L21 Cu₂NiSn
functional: rev-vdW-DF2
net magnetization: 0.0 μB/atom

rocksalt silver(I) bromide, r²SCAN-relaxed geometry
functional: B3LYP
calculated Eg: 2.3 eV
experiment: band gap = 2.5 eV (powder, UV-vis diffuse reflectance)

pyrochlore yttrium dititanate
functional: GGA-PBE
remark: the highest polar mode's
zone-center transverse-optic mode frequency ωTO: 517 cm⁻¹

altaite (lead(II) telluride)
functional: SCAN
rigidity modulus μ of the isotropic aggregate: 26.4 GPa
Young's modulus (isotropic average): 65.5 GPa
Poisson coefficient ν in the isotropic approximation: 0.240
single-crystal elastic constant C11: 114 GPa
single-crystal elastic constant C12: 5.8 GPa
single-crystal elastic constant C13: 5.8 GPa
experiment: shear modulus = 22 GPa (cubic, polycrystal, 293 K), Young's modulus = 58 GPa, Poisson's ratio = 0.26, C11 = 104 GPa (ultrasound velocity), C12 = 7.7 GPa (altaite, 298 K)

Ag₈SnSe₆ (Pmn2₁)
functional: r²SCAN
remark: it relaxed far from the starting structure
atomic volume: 23 Å³/atom
experiment: volume = 22.80 Å³/atom (diffraction)

CaPtO3 (Cmcm)
functional: r²SCAN, corrected for spin-orbit coupling
calculated minimum vertical gap between the valence and conduction bands: 1.78 eV

Heusler Ni₂TiGa (Fm3̄m)
functional: LDA
spin magnetic moment of Ni: 0.00 Bohr magnetons
spin magnetic moment of Ti: 0.00 Bohr magnetons

rocksalt barium selenide
functional: PBE0
static relative permittivity: 12
experiment: static permittivity = 10.7

CdI2-type magnesium iodide
functional: B3LYP
remark: it relaxed far from the starting structure
ΔEf: -1.3 eV atom⁻¹
experiment: formation enthalpy = -366.94 kJ/mol, or -1.2677 eV/atom (298 K)

Heusler Rh2MnGe (Fm-3m)
functional: HSEsol
cell parameter a: 5.988 Å
experiment: a = 5.993 Å (L21, 298 K)

CsCl-type YIr
functional: revPBE
spin magnetic moment of Ir: 0.00 Bohr magnetons

rynersonite (calcium metatantalate)
functional: PBE0
atomic volume: 12 Å³/atom
experiment: volume = 12.41 Å³/atom (diffraction)

lead hafnate (Pbam), structure relaxed with r2SCAN+D4
functional: r²SCAN
remark: of the electrons alone, at long wavelengths
real part of the refractive index: 2.36
birefringence Δn: 0.0408

barium azide (P2₁/m)
functional: revPBE
remark: of the electrons alone, at long wavelengths
real part of the refractive index: 1.69
birefringence Δn: 0.311

cubic barium fluoride
functional: PET-OMat (a learned potential that was trained on PBE), at its own relaxed structure and not DFT's
atomic volume: 21 Å³/atom
experiment: volume = 19.86 Å³/atom (diffraction)

CsYTe3O8 (R-3)
functional: LDA
ΔEf: -2.0 eV atom⁻¹